1. O3-LiFeO2: r2SCAN with spin-orbit coupling in second variation anisotropy constant K in r2SCAN -1.57 MJ/m³, anisotropy energy per magnetic atom in r2SCAN -0.357 meV, orbital moment of the most magnetic atom in r2SCAN 0.012 μB
2. orthorhombic barium strontium iodide BaSrI4 (P212121): HSEsol formation energy -1.95 eV/atom
3. YZnTl (P63mc): PBE formation energy -0.37 eV/atom
4. cubic strontium rhenium oxide SrReO3 (Pm-3m): r²SCAN density 8.50 g/cm³, energy above competing phases 73 meV/atom, cohesive energy 5.87 eV/atom
5. monoclinic francium rubidium hafnium fluoride FrRbHfF6 (Cm): r²SCAN electronic permittivity by r2SCAN 1.97
6. cubic platinum oxide Pt3O4 (Pm-3n): r²SCAN volume 12.5 Å³/atom
7. monoclinic CsCu2IBr2 (Pm): PBEsol, harmonic lowest optical phonon at Γ (negative if imaginary) by PBEsol 23 cm⁻¹, highest phonon at Γ without the LO shift by PBEsol 190 cm⁻¹, lowest phonon among the waves that double the cell (negative if imaginary) by PBEsol -10 cm⁻¹, most imaginary phonon (negative, or 0 if there is none) by PBEsol -10 cm⁻¹, top of the phonon spectrum by PBEsol 195 cm⁻¹
8. triclinic barium manganese iron oxide Ba3Mn2Fe2O8 (P1): r²SCAN formation energy -2.26 eV/atom
9. tetragonal Sm2Ti2O5S2 (I4/mmm): PBE shear modulus 59 GPa, Young's modulus 153 GPa
10. rhombohedral B3AsS2 (R3m): r²SCAN formation energy -0.24 eV/atom
11. tetragonal lanthanum niobium oxide LaNbO4 (I41/a): HSE06 computed least direct gap 5.91 eV, density 5.81 g/cm³, energy above competing phases -84 meV/atom [experiment: LaNbO4 (C2/c): optical gap = 4.35 eV (from a fit that allows for excitons, at an unstated temperature, by diffuse reflectance, on a powder); LaNbO4 (monoclinic, C2/c): density = 5.906 g/cm³ (powder, X-ray density, XRD unit cell)]
12. rhombohedral Ac2SeF4 (R-3m): r2SCANh computed band gap 4.87 eV
13. KBi(SO4)2 (R32): HSE06 volume 15.6 Å³/atom
14. rhombohedral cesium gold bromide Cs2AuBr (R-3m): r2SCAN+rVV10 density 4.86 g/cm³, energy above competing phases 77 meV/atom, cohesive energy 2.83 eV/atom
15. tetragonal potassium manganese chloride K2MnCl4 (I-42m): r2SCAN+U magnetic moment 0.71 μB/atom
16. tetragonal Cs2MnAt4 (I-42m): r2SCAN+rVV10 density 5.64 g/cm³, energy above competing phases 47 meV/atom
17. orthorhombic vanadium oxide VO2 (Pmma): a learned potential, on a structure that the potential relaxed and DFT didn't volume by a learned potential, on a structure that it relaxed and DFT didn't 10.06 Å³ per atom, formation energy by a learned potential, on a structure that it relaxed and DFT didn't -2.419 eV per atom, energy above rivals by a learned potential, on a structure that it relaxed and DFT didn't 67 meV per atom [experiment: V2O4 (P21/c): formation enthalpy = -342 kcal/mol (298 K); VO2 (P21/c): volume = 9.79 Å³/atom (diffraction)]
18. tetragonal calcium lanthanum lead nitride Ca2LaPbN (P4/mmm): PBE magnetic moment 0.00 μB/atom
19. orthorhombic GeSe2 (Fdd2): r2SCAN+rVV10 magnetic moment 0.00 μB/atom
20. Rb2MgNiCl6 (P-3m1): r2SCAN+rVV10 computed band gap 2.57 eV
21. tetragonal sodium silver tantalum sulfide NaAg2TaS4 (P-42m): r²SCAN volume 32.0 Å³/atom
22. monoclinic barium manganese cobalt arsenide Ba2Mn3CoAs4 (C2/m): r²SCAN density 5.83 g/cm³, cohesive energy 3.86 eV/atom, states at Fermi level 0.12 per eV per atom
23. tetragonal barium cobalt molybdenum oxide Ba2CoMoO6 (I4/mmm): r²SCAN volume 13.2 Å³/atom [experiment: Ba2CoMoO6 (Fm-3m): volume = 13.22 Å³/atom (diffraction)]
24. Fe3O2F5 (P-1), transition: Curie: r2SCAN+U fit to orders, mean field mean-field Curie temperature by the fit to orders 746 K